When Al3GaS4Te2 (space group Cm) is calculated with HISS, the theoretical band gap is 1.17 eV. When Lu<sub>3</sub>AlC (space group Pm-3m, #221) (on the lattice of Sc3AlC) is calculated with rev-vdW-DF2, the theoretical band gap is 0.00 eV. We ran PBEsol+SOC on MnTe (space group F-43m, #216) (on the lattice of MgTe) and found that its theoretical band gap is 0.00 eV. Experiment gives MnTe (zincblende, F-43m) a band gap of 3.2 eV (film). We ran hybrid DFT (HSE06) on CoAs<sub>2</sub> (space group P2<sub>1</sub>/c, #14) (+1% uniaxial strain along [010]) and found that its theoretical band gap is 0.27 eV. Experimentally, unstrained CoAs2 (P21/c) has a band gap of 0.35 eV (thermal gap, approximate). We ran DFT (PBEsol) on α-AgAlO<sub>2</sub> (-1.5% biaxial strain in the (10-10) plane) and found that its theoretical band gap is 1.63 eV. Measurements on unstrained AgAlO2 (3-layer polytype, R-3m) find a band gap of 3.2 eV (powder, diffuse reflectance). We ran hybrid DFT (HSE06) on CaSnS3 (space group Pnma) and found that its theoretical band gap is 1.54 eV. Measurements on CaSnS3 (orthorhombic, Pnma) find a band gap of 1.72 eV (film). When Ta<sub>2</sub>O<sub>5</sub> (space group Pmmn, #59) (-1.6% biaxial strain in the (100) plane) is calculated with DD-r²SCANH, the theoretical band gap is 4.29 eV. When unstrained Ta2O5 (phase not stated) is measured, the band gap is 4.0 eV (approximate). When YPd<sub>5</sub>Sn (space group P4/mmm, #123) is calculated with hybrid DFT (HSE06), the theoretical band gap is 0.00 eV. When Ta<sub>2</sub>Os (space group P-3m1, #164) is calculated with hybrid DFT (HSE06), the theoretical band gap is 0.00 eV. We ran RS-DDH on BaN2Ti (space group P4/nmm) and found that its theoretical band gap is 1.33 eV. When Ti2InC (space group P63/mmc) (-0.75% uniaxial strain along [0001]) is calculated with hybrid DFT (HSE06), the theoretical band gap is 0.00 eV. As measured, unstrained Ti2InC (P63/mmc) has a band gap of 0 eV (a metal, no gap). When K4IBrCl2F4 (space group Amm2) (-4.5% biaxial strain in the (001) plane) is calculated with rVV10, the theoretical band gap is 1.80 eV. When PtCu<sub>2</sub>Al<sub>2</sub> (space group Cm, #8) is calculated with hybrid DFT (HSE06), the theoretical band gap is 0.00 eV. We ran hybrid DFT (HSE06) on Ti<sub>4</sub>Pt<sub>4</sub>PbSi<sub>3</sub> (space group I-42m, #121) and found that its theoretical band gap is 1.47 eV. When TiS<sub>2</sub> (space group C2/m, #12) (on the lattice of ZrS2) is calculated with hybrid DFT (HSE06), the theoretical band gap is 0.97 eV. When TiS2 (P-3m1) is measured, the band gap is 0.3 eV (give or take 0.1, an indirect gap, at an unstated temperature, by angle-resolved photoemission, on a nearly stoichiometric sample). When Nb<sub>5</sub>V<sub>2</sub> (space group R-3m, #166) is calculated with hybrid DFT (HSE06), the theoretical band gap is 0.00 eV. We ran SCAN on Zr<sub>2</sub>Si (space group I4/mcm, #140) (+1.6% biaxial strain in the (001) plane) and found that its theoretical band gap is 0.00 eV. Measurements on unstrained Zr2Si (tetragonal, I4/mcm) find a band gap of 0 eV (metallic, no gap). When In<sub>6</sub>P<sub>2</sub>AsSb<sub>3</sub> (space group P3m1, #156) is calculated with hybrid DFT (HSE06), the theoretical band gap is 0.00 eV. When ordered In<sub>0.5</sub>Ga<sub>0.5</sub>As<sub>0.25</sub>P<sub>0.75</sub> (space group R3m, #160) is calculated with DFT (PBEsol), the theoretical band gap is 0.00 eV. When hexagonal Mg<sub>3</sub>BN<sub>3</sub> is calculated with DFT (r2SCAN), the theoretical band gap is 1.82 eV. We ran HISS+SOC on HfTaNb (space group Imma, #74) and found that its theoretical band gap is 0.00 eV. When Zn2ScAl3O8 (space group R-3m) (on the lattice of Zn2ScGa3O8) is calculated with DSH, the theoretical band gap is 6.49 eV. When Ca2WSe5 (space group C2) is calculated with hybrid DFT (HSE06), the theoretical band gap is 1.13 eV. We ran hybrid DFT (HSE06) on MgCdZnTe<sub>3</sub> (space group P2, #3) and found that its theoretical band gap is 1.47 eV.